Calculated properties

Within r2SCAN, static, by perturbation theory, sodium aluminate (NaAlO2) (space group Pna2_1) is found to have a static d for like polarisations in the best direction of 0.544 pm/V and a powder's static d of 0.25 pm/V.
ordered Mg0.5Zn0.5O (space group R-3m) was studied in HSE06, of the electrons alone, at long wavelengths, where its refractive index equals 1.892 and its birefringence equals 0.015.
Within r2SCAN+rVV10, Te2Se3Br (space group P-1) is found to have a bulk modulus of 15 GPa.
PtFe4 (space group I4/m) was studied in phonons alone in PBEsol, with the spins held in order, at 300 K, where its phonon-limited mean free path of electrons at 300 K equals 37.9 nm and its phonon-limited resistivity at 300 K equals 4.22 μΩ cm.
Within HSE06, on the structure from r2SCAN, of the electrons alone, at long wavelengths, YGd3O6 (space group Ia-3) is found to have a refractive index of 1.921 and a birefringence of 0.000.
AlIn2P3 (space group I-4m2) was studied in an optimally tuned hybrid (PBE-based), where its tuned share of exact exchange at short range equals 24.4 % and its spread of the Wannier function that it's tuned on equals 3.40 Å².
Within r2SCAN+rVV10, γ-calcium sulfate (space group P6_222) is found to have an energy of formation of -2.4 eV/atom. In experiments on it, the formation enthalpy is -339.58 kcal/mol, or -2.4543 eV/atom (soluble β, 298 K).
Within r2SCAN+D4, AgPS (space group Pnma) is found to have a density of 4.63 g/cm³ and an energy above competing phases of 38 meV/atom.
molybdenum ditelluride (MoTe2) (space group R3m) was studied in derived from AMSET without the carriers' screening of phonons (r2SCAN's bands fitted to HSE06's, with spin-orbit coupling), and from the phonons' Boltzmann equation (r2SCAN+rVV10), where its peak figure of merit with holes at 900 K for the lattice scaled from 300 K equals 0.924.
Within r2SCAN+rVV10, Ge2TeSe2 (space group Cc) is found to have a calculated band gap of 1.2 eV.
Cr2MnNiY4O12 (space group P-1) (temperature: 300) was studied in DFT-r2SCAN (remark: without scattering by spins), where its lattice thermal conductivity in its best direction at 300 K by the Boltzmann equation in r2SCAN equals 8.68 W/(m K), its mean lattice thermal conductivity with one isotope of each element at 300 K by the Boltzmann equation in r2SCAN equals 8.26 W/(m K), its lattice thermal conductivity along a at 300 K by the Boltzmann equation in r2SCAN equals 8.30 W/(m K), its lattice thermal conductivity along b at 300 K by the Boltzmann equation in r2SCAN equals 7.93 W/(m K) and its lattice thermal conductivity along c at 300 K by the Boltzmann equation in r2SCAN equals 8.50 W/(m K).
Within HSE06+D3, KInSe2 (space group I-42d) is found to have a volume of 30 Å³/atom. Experiment gives KInSe2 (C2/c) a volume of 31.17 Å³/atom (diffraction).
ThYAs2 (space group I4_1/amd) was studied in r2SCAN+rVV10, where its density equals 7.58 g/cm³, its energy above competing phases equals 9 meV/atom, its cohesive energy equals 5.91 eV/atom and its states at Fermi level equals 0.38 per eV per atom.
Within DFT-r2SCAN, the (131) surface of K3Cd2SbO6 (space group C2/m) is found to have a surface energy of 0.6 J/m2.
Within DFT-r2SCAN, ordered Sc2Se0.5S2.5 (space group C2/m) is found to have a lattice thermal conductivity in its best direction at 300 K by the Boltzmann equation in r2SCAN of 8.25 W/(m K), a mean lattice thermal conductivity with one isotope of each element at 300 K by the Boltzmann equation in r2SCAN of 5.24 W/(m K), a share of the heat-carrying phonons' scattering that is by four-phonon collisions at 300 K by the Boltzmann equation in r2SCAN of 6.1 %, a free path beyond which half of the heat is carried at 300 K by the Boltzmann equation in r2SCAN of 26.7 nm, a lattice thermal conductivity along a at 300 K by the Boltzmann equation in r2SCAN of 4.65 W/(m K) and a lattice thermal conductivity along b at 300 K by the Boltzmann equation in r2SCAN of 8.25 W/(m K).
ilmenite-type TlSbO3 was studied in HSE06+D3, where its volume equals 17 Å³/atom. In the lab, TlSbO3 (P6322) shows a volume of 17.40 Å³/atom (diffraction).
Within DFT-r2SCAN, HoAlO3 (space group Pnma) is found to have a highest vibration at Γ, without the longitudinal shift of 739 cm⁻¹, a scattering efficiency of the strongest Raman line between 120 and 400 cm⁻¹ of 23.2 10⁻⁹ per cm and steradian, a share of the strongest Raman line between 120 and 400 cm⁻¹ in the spectrum's area of 21 % and a scattering efficiency of all the Raman lines between 120 and 400 cm⁻¹, longitudinal ones aside of 76.2 10⁻⁹ per cm and steradian.
Ga6Mn5 (space group C2/m) was studied in DFT-r2SCAN, where its largest atomic moment equals 3.54 μB, its magnetisation equals 0.00 T and its size of the spin polarisation at Fermi level equals 0.00 %.
Within HSE06 with spin-orbit coupling, HgAs2 (space group P-3m1) is found to have an excess of the least direct gap over the band gap by HSE06 with spin-orbit coupling of 0.85 eV and a narrowing of HSE06's band gap by spin-orbit coupling of 0.11 eV.
Within DFT-HSE06, Zr2Ca3O7 (space group I4/mmm) is found to have a calculated band gap of 4.6 eV.
Y2TeSe2 (space group Pnma) was studied in rev-vdW-DF2, where its volume equals 26 Å³/atom.
Within DFT-r2SCAN, Ca3Ti2O7 (space group Cmc21) is found to have a highest vibration at Γ, without the longitudinal shift of 805 cm⁻¹, a strongest Raman line between 120 and 400 cm⁻¹ of 125 cm⁻¹, a scattering efficiency of the strongest Raman line between 120 and 400 cm⁻¹ of 441.6 10⁻⁹ per cm and steradian, a share of the strongest Raman line between 120 and 400 cm⁻¹ in the spectrum's area of 21 % and a scattering efficiency of all the Raman lines between 120 and 400 cm⁻¹, longitudinal ones aside of 1641.1 10⁻⁹ per cm and steradian.
AlCo2Si (space group Fm-3m) was studied in DFT-r2SCAN, where its shear modulus equals 123 GPa and its Young's modulus equals 312 GPa.
In2AsP (space group I-42d) was studied in phonons at Γ and the response to a field (r2SCAN+rVV10), where its static permittivity, as AMSET was given it equals 13.9 and its polar phonon's effective energy equals 35 meV.
Within r2SCAN with the coupling to phonons, Sc5SiSe5 (space group Cm) (spin-orbit: if heavy) is found to have a Sommerfeld coefficient γ in r2SCAN, with any correction for spin-orbit coupling of 7.73 mJ/(mol K²).
zincblende Ge0.5Si0.5 (space group F-43m) was studied in DFT-HSE06, where its complexity factor of the electrons in HSE06 equals 8.3, its electron mass in HSE06, in the lightest direction equals 0.28 mₑ, its electron mass in HSE06, in the heaviest direction equals 0.28 mₑ, its least vertical distance from the electrons' band to the next, near its edge, in HSE06 equals 0.28 eV, its assured complexity factor of the electrons in HSE06 equals 8.3 and its assured density-of-states mass of the electrons in HSE06 equals 1.14 mₑ.
ZnTi3O (space group Cmcm) was studied in anisotropic Eliashberg theory in r2SCAN, where its superconducting temperature by anisotropic Eliashberg theory in r2SCAN, with any correction for spin-orbit coupling equals 0.6 K.
Ni3Np2Si5 (space group Ibam) was studied in DFT-r2SCAN, where its mean ε2 of the transitions between bands from 800 to 2500 nm equals 35.9, its mean absorption of a small sphere in water from 700 to 1350 nm equals 5.4 μm² per μm³ and its mean absorption of a small sphere in water from 400 to 700 nm equals 13.0 μm² per μm³.
CrGaO3 (space group C2/c) was studied in r2SCAN+U, where its free path beyond which half of the heat is carried at 600 K by the Boltzmann equation in r2SCAN+U equals 78.5 nm and its share of the heat-carrying phonons' scattering that is by four-phonon collisions at 600 K by the Boltzmann equation in r2SCAN+U equals 6.1 %.
Within DFT-r2SCAN, Ti3O3N2 (space group Cmcm) (remark: without LO-TO splitting) is found to have a top optical phonon of 742 cm-1.
Within Ziman's formula (on r2SCAN's electron-phonon coupling, with PBEsol's spin-orbit correction), Ta3Be2 (space group P4/mbm) is found to have a rise of the phonon-limited resistivity with temperature at 300 K in r2SCAN, with any correction for spin-orbit coupling of 0.372 % per K.
Within DFT-r2SCAN, RhNi4La (space group Cmmm) is found to have a largest atomic moment of 0.62 μB, a magnetisation of 0.29 T, a size of the spin polarisation at Fermi level of 52 % and a lead of parallel spins over the best other order of 7 meV per magnetic atom.